Computed values

YAlO₃ (yttrium orthoaluminate) (#155), at 4 gigapascals by PBEsol (remark: without LO-TO splitting) -> highest Γ-point phonon frequency 715 1/cm
wurtzite HgTe (P63mc) by r2SCAN (remark: without LO-TO splitting) -> highest Γ-point phonon frequency 134 1/cm [observed: HgTe (zinc blende, F-43m): highest zone-centre phonon 116 cm⁻¹ (film, 1.5 K, resonant Raman scattering)]
MnFe₂CoNi₈ (#47) by MACE-MPA-0 (machine-learned potential) (remark: without LO-TO splitting) -> highest Γ-point phonon frequency 265 1/cm
LaZnPO (#129), +1% biaxial strain in (100), no Poisson relaxation by PBE (remark: without LO-TO splitting) -> highest Γ-point phonon frequency 430 1/cm
Cd₃MgTe₂Se₂ (#6) by PET-OMAD-S (machine-learned potential) (remark: without LO-TO splitting) -> highest Γ-point phonon frequency 284 1/cm
Bi₄As (#139) by MACE-MPA-0 (machine-learned potential) (remark: doubtful: it relaxed to a cell whose proportions differ from the given one's by over 8%; without LO-TO splitting) -> highest Γ-point phonon frequency 72 1/cm
GaBAsP (R3m), +1.5% uniaxial strain along [1-100] by r2SCAN+rVV10 (remark: without LO-TO splitting) -> highest Γ-point phonon frequency 718 1/cm
SrFe2ZrO6 (R32) by PET-OMat-S (machine-learned potential) (remark: without LO-TO splitting) -> highest Γ-point phonon frequency 699 1/cm
SnPb₂Ge₃ (#119) by PET-OMat-S (machine-learned potential) (remark: without LO-TO splitting) -> highest Γ-point phonon frequency 199 1/cm
CdZnSSe (#156) by PBE+D3(BJ) (remark: without LO-TO splitting) -> highest Γ-point phonon frequency 300 1/cm
Sr2MgWO6 (I4/m), +2% biaxial strain in the (001) plane, other dimensions held by r2SCAN (remark: without LO-TO splitting) -> highest Γ-point phonon frequency 826 1/cm [observed: unstrained Sr2MgWO6 (I4/m): highest zone-centre phonon 857 cm⁻¹ (powder, Raman)]
GaAl₅N₆ (#6) by PET-OMAD-S (machine-learned potential) (remark: without LO-TO splitting) -> highest Γ-point phonon frequency 771 1/cm
Ga₅As₄Sb (#119) by PET-OMAD-S (machine-learned potential) (remark: without LO-TO splitting) -> highest Γ-point phonon frequency 260 1/cm
Sb₂Te₃ (antimony tritelluride) (#166), +3% biaxial strain in (0001), no Poisson relaxation by r2SCAN+rVV10 (remark: without LO-TO splitting) -> highest Γ-point phonon frequency 162 1/cm [observed: unstrained Sb2Te3 (rhombohedral, R-3m): highest zone-centre phonon 165 cm⁻¹ (Raman spectroscopy)]
hexagonal gallium(II) telluride (#194) by LDA (remark: without LO-TO splitting) -> highest Γ-point phonon frequency 293 1/cm [observed: GaTe (P63/mmc): highest zone-centre phonon 287.3 cm⁻¹ (film, 9 nm, Raman)]
trigonal tellurium (#152) by r2SCAN+D4 (remark: without LO-TO splitting) -> highest Γ-point phonon frequency 140 1/cm [observed: highest zone-centre phonon 142 cm⁻¹ (Raman)]
In₄PAs₂Sb (#160) by GFN1-xTB (tight binding) (remark: without LO-TO splitting) -> highest Γ-point phonon frequency 327 1/cm
Zr₄Mo₅Fe₃ (#12) by EAM (force field) (remark: without LO-TO splitting) -> highest Γ-point phonon frequency 336 1/cm
LiBaP (#187), cell parameters taken from LiBaAs by PET-MAD-S 1.6 (machine-learned potential) (remark: without LO-TO splitting) -> highest Γ-point phonon frequency 323 1/cm
InGaP₂ (#156) by PET-MAD-S 1.6+D3(BJ) (machine-learned potential) (remark: without LO-TO splitting) -> highest Γ-point phonon frequency 360 1/cm [observed: InGaP2 (alloy, F-43m): highest zone-centre phonon 372 cm⁻¹ (infrared transmission)]
Sn2ZrTiO6 (Pmm2) by LDA (remark: without LO-TO splitting) -> highest Γ-point phonon frequency 754 1/cm
LaAg2 (P6/mmm) by rev-vdW-DF2 (remark: without LO-TO splitting) -> highest Γ-point phonon frequency 145 1/cm
HfVO₄ (#18) by PET-OMat-S (machine-learned potential) (remark: without LO-TO splitting) -> highest Γ-point phonon frequency 751 1/cm
HfVGa4 (Pmmm) by PET-OMat-S (machine-learned potential) (remark: without LO-TO splitting) -> highest Γ-point phonon frequency 250 1/cm